Calculated properties

Task: estimate the PBEsol result for the (100) surface of Nb2CO2Se (P21) (5.4 Å film).
Answer: ionization energy 5.2 eV

Task: estimate the LAK result for the (11-20) surface of ZrSiC2 (R3m) (9.9 Å film).
Answer: ionization energy 3.8 eV

Task: estimate the LAK result for the (100) surface of Cd4HgS5 (I-4m2) (6.3 Å film).
Answer: ionization energy 6.1 eV

Q: What does PBE+D3 give for the (100) surface plane of monoclinic GaAlO3 (C2/m, No. 12) (film thickness 17.5 Å)?
A: The ionization energy is 6.9 eV.

Task: estimate the HSE06 result for the (110) surface plane of chalcopyrite copper indium diselenide (I-42d, No. 122) (film thickness 8.2 Å).
Answer: ionization energy 5.7 eV
Experiment gives CuInSe2 (I-42d) an ionisation energy of 5.65 eV (single crystal, (011) face, photoelectron spectroscopy).

Q: What does WC give for the (010) surface plane of ordered Si0.5Ge0.5 (Ama2, No. 40) (H-passivated thin film, t = 11.1 Å)?
A: The ionization energy is 4.7 eV.

Task: estimate the r2SCAN result for the (11-20) surface plane of BiInAsSb (R3m, No. 160) (film thickness 4.1 Å).
Answer: ionization energy 4.4 eV

Task: estimate the LDA result for an isolated sheet of MoSeTe (P6_3mc, No. 186) (1 ML) (remark: doubtful).
Answer: ionization energy 5.8 eV